Q: What does DFT-PBE give for wurtzite ZnO (space group P63mc) (+1% uniaxial strain along [0001]) (remark: without LO-TO splitting)?
A: The top optical phonon is 508 cm-1.
In experiments on unstrained ZnO (P63mc), the highest zone-centre phonon is 551.7 cm⁻¹ (single crystal, 10 K, inelastic neutron scattering).

Task: estimate the DFT-PBE result for Ag3Zn (space group Pm-3m).
Answer: calculated band gap 0.00 eV

Q: What does DFT-PBE give for AgInPCl (space group P3m1, trigonal)?
A: The energy of formation is -0.37 eV/atom.

Q: What does DFT-r2SCAN give for MgZnCl4 (space group P2/m) (on the lattice of CdZnCl4)?
A: The calculated smallest direct gap is 4.638 eV.

Task: estimate the DFT-r2SCAN result for TaSi5C6 (space group P3m1, trigonal).
Answer: density of states within about 0.4 eV of the Fermi level 0.177 states/eV per atom

Q: What does DFT-PBE give for Al2PN (space group P-4m2) (remark: doubtful: differences from other cells or methods may come from unequal k-meshes, smearings or other settings)?
A: The shear modulus (Hill average) is 63.01 GPa, the Young's modulus (Hill average) is 160.5 GPa, the elastic constant C11 is 202.0 GPa, the elastic constant C12 is 63.24 GPa, the elastic constant C13 is 94.53 GPa and the elastic constant C33 is 157.9 GPa.

Task: estimate the DFT-r2SCAN result for InGaAlP3 (space group Cm) (+0.75% biaxial strain in the (100) plane).
Answer: hole mass (harmonic mean over directions) 0.255 m_e

Task: estimate the DFT-PBEsol result for ordered Ta0.5Nb0.5Al3 (space group P4/mmm, tetragonal) (under biaxial strain of +1% in the (001) plane).
Answer: density of states within about 0.2 eV of the Fermi level 0.136 states/eV per atom, energy relative to the unstrained cell 3.104 meV/atom and mean in-plane stress, positive in tension 3.225 GPa

Task: estimate the DFT-HSE06 result for cubic CsPbF3 (space group Pm-3m) (+1.5% uniaxial strain along [001], other dimensions held).
Answer: calculated smallest direct gap 3.732 eV

Q: What does PW91 give for AuCuSn2 (space group P-3m1, trigonal)?
A: The energy of formation is -0.12 eV/atom.

Q: What does HSE06@PBE give for LiNbO3 (space group C2/m, monoclinic) (+1.6% axial strain in the [100] direction)?
A: The calculated smallest direct gap is 5.716 eV.
In experiments on unstrained LiNbO3 (R3c), the smallest direct gap is 4.3 eV (single crystal, 298 K, direct transition).

Task: estimate the PET-MAD-S 1.6 (machine-learned potential) result for Li2PbPSb (space group P4mm, tetragonal).
Answer: volume 23.4 Å³/atom